Formula & Symmetry & Case & Theory & Remark & Result & observed \\
\hline
InGa3N4 & P3m1 & - & HSEsol & - & computed maximum bandgap in the neighbourhood of the Fermi energy 1.861 eV; computed HOMO-LUMO gap 1.861 eV & In0.25Ga0.75N (alloy, wurtzite, P63mc): band gap = 2.71 eV (film, spectroscopic ellipsometry) \\
HfSiC₂ & R3m, no. 160 & Nb incorporated on the Hf sublattice (Nb_Hf), ε_biaxial = +2.25%, strain plane (0001) in the ordered-cell basis, doping level 1/7 & HSE & - & computed maximum bandgap in the neighbourhood of the Fermi energy 1.750 eV; computed HOMO-LUMO gap 0.000 eV; largest atomic spin magnetic moment 0.162 Bohr magnetons & - \\
Be₂KBO₃F₂ & R32, no. 155 & neutral vacant F site (Va_F), 36-atom simulation cell & HSE06@PBE & - & computed maximum bandgap in the neighbourhood of the Fermi energy 5.716 eV; computed HOMO-LUMO gap 1.387 eV; net spin magnetisation per cell 1 Bohr magnetons; largest atomic spin magnetic moment 0.067 Bohr magnetons & undoped Be2KBO3F2 (R32): optical gap = 8.43 eV (UV absorption edge) \\
SnGeSiN₄ & Pm, no. 6 & neutral vacant Sn site (Va_Sn) (site 1 of 2), 28-atom simulation cell & DFT-LDA & - & computed maximum bandgap in the neighbourhood of the Fermi energy 0.826 eV; computed HOMO-LUMO gap 0.000 eV & - \\
Al4P3As & Pm & Se substituting for P (site 1 of 3), 1 in 12 & DFT-LDA & - & computed maximum bandgap in the neighbourhood of the Fermi energy 1.532 eV; computed HOMO-LUMO gap 0.000 eV & - \\
Ga₃InSe₃S & P3m1, no. 156 & neutral vacant Se site (Va_Se) (site 1 of 3), 32-atom simulation cell & PBE+D3(BJ) & - & computed maximum bandgap in the neighbourhood of the Fermi energy 0.606 eV; computed HOMO-LUMO gap 0.606 eV & - \\
SnHfS₄ & P3m1, no. 156 & - & DFT-LDA & - & computed maximum bandgap in the neighbourhood of the Fermi energy 0.937 eV; computed HOMO-LUMO gap 0.937 eV & - \\
GaInO₃ & R32, no. 155 & - & GGA-PBEsol & - & computed maximum bandgap in the neighbourhood of the Fermi energy 1.665 eV; computed HOMO-LUMO gap 1.665 eV & GaInO3 (β-Ga2O3 type, C2/m): band gap = 3.3 eV (approximate) \\
HfMnO₃ & R3c, no. 161 & neutral vacant O site (Va_O), 40-atom simulation cell & HSE & - & computed maximum bandgap in the neighbourhood of the Fermi energy 2.168 eV; computed HOMO-LUMO gap 2.168 eV; net spin magnetisation per cell 0.000 Bohr magnetons; largest atomic spin magnetic moment 4.063 Bohr magnetons & - \\
MgZn3S4 & P3m1 & neutral S vacancy (site 1 of 4), 32-atom cell & HSE06@PBE & - & computed maximum bandgap in the neighbourhood of the Fermi energy 2.381 eV; computed HOMO-LUMO gap 2.381 eV & Zn0.75Mg0.25S (alloy, P63mc): band gap = 3.95 eV (film, 300 K, optical transmission) \\
ZnMgO₂ & P6̄m2, no. 187 & N incorporated on the O sublattice (N_O) (next to 3 Mg and 2 Zn), 1 of 16 replaced & PBE0 & doubtful & computed maximum bandgap in the neighbourhood of the Fermi energy 2.122 eV & Mg0.5Zn0.5O (alloy): band gap = 4.5 eV (film) \\
ZrO2 & C2/m & Y substituting for Zr (site 2 of 2), 25% Y & mBJ & - & computed maximum bandgap in the neighbourhood of the Fermi energy 3.158 eV; computed HOMO-LUMO gap 0.882 eV & undoped ZrO2 (P21/c): band gap = 5.5 eV \\
GaInN₂ & P3m1, no. 156 & Si incorporated on the Ga sublattice (Si_Ga), 1 of 9 replaced & RPBE & - & computed maximum bandgap in the neighbourhood of the Fermi energy 0.466 eV; computed HOMO-LUMO gap 0.000 eV & In0.5Ga0.5N (alloy, wurtzite, P63mc): band gap = 1.75 eV (film, 295 K, optical absorption) \\
C5Si & P3m1 & neutral C vacancy (site 2 of 5), under +0.75% of biaxial strain in the (0001) plane ({111} on the underlying cubic axes), 54-atom cell & HSE06@PBE & - & computed maximum bandgap in the neighbourhood of the Fermi energy 1.058 eV; computed HOMO-LUMO gap 1.058 eV & - \\
beta-germanium(IV) nitride & P6₃/m, no. 176 & - & HSE06+D3(BJ) & - & computed maximum bandgap in the neighbourhood of the Fermi energy 3.402 eV; computed HOMO-LUMO gap 3.402 eV & - \\
SnGeO₄ & Cmmm, no. 65 & - & HSE & - & computed maximum bandgap in the neighbourhood of the Fermi energy 2.782 eV; computed HOMO-LUMO gap 2.782 eV & - \\
AgLiCl₂ & R3̄m, no. 166 & - & GGA-PBEsol & - & computed maximum bandgap in the neighbourhood of the Fermi energy 2.936 eV; computed HOMO-LUMO gap 2.936 eV & - \\
RuAsP & Pmn21 & - & B3LYP & - & computed maximum bandgap in the neighbourhood of the Fermi energy 1.519 eV; computed HOMO-LUMO gap 1.519 eV & RuAsP (phase not stated): optical gap = 0.8 eV (298 K, approximate, sintered powder, diffuse reflectance) \\
GeSiO₄ & Pc, no. 7 & - & HSE06@PBE & - & computed maximum bandgap in the neighbourhood of the Fermi energy 6.451 eV; computed HOMO-LUMO gap 6.451 eV & - \\
ZnCd₂MgO₄ & P3m1, no. 156 & neutral vacant Zn site (Va_Zn), 32-atom simulation cell & HSE & - & computed maximum bandgap in the neighbourhood of the Fermi energy 0.704 eV; computed HOMO-LUMO gap 0.433 eV; net spin magnetisation per cell 2 Bohr magnetons; largest atomic spin magnetic moment 0.466 Bohr magnetons & - \\
Zr₃HfS₈ & Pm, no. 6 & - & GGA-PBE & - & computed maximum bandgap in the neighbourhood of the Fermi energy 1.014 eV; computed HOMO-LUMO gap 1.014 eV & - \\
SrKCO₃F & P6̄m2, no. 187 & P incorporated on the O sublattice (P_O), 1 of 18 replaced & revPBE+D3(BJ) & - & computed maximum bandgap in the neighbourhood of the Fermi energy 2.538 eV; computed HOMO-LUMO gap 0.851 eV & undoped SrKCO3F (P-6m2): optical gap = 6.36 eV (single crystal, UV transmission cut-off wavelength) \\
Ga3AlAs4 & Pmm2 & Ge substituting for Ga (site 2 of 2), 1 in 12 & GGA-PBEsol & - & computed maximum bandgap in the neighbourhood of the Fermi energy 0.518 eV; computed HOMO-LUMO gap 0.000 eV & Ga0.75Al0.25As (alloy, F-43m): band gap = 1.81 eV (film, 300 K, direct, reflectivity) \\
As2O5 & Fdd2 & - & PBE0@PBE & - & computed maximum bandgap in the neighbourhood of the Fermi energy 4.679 eV; computed HOMO-LUMO gap 4.679 eV & - \\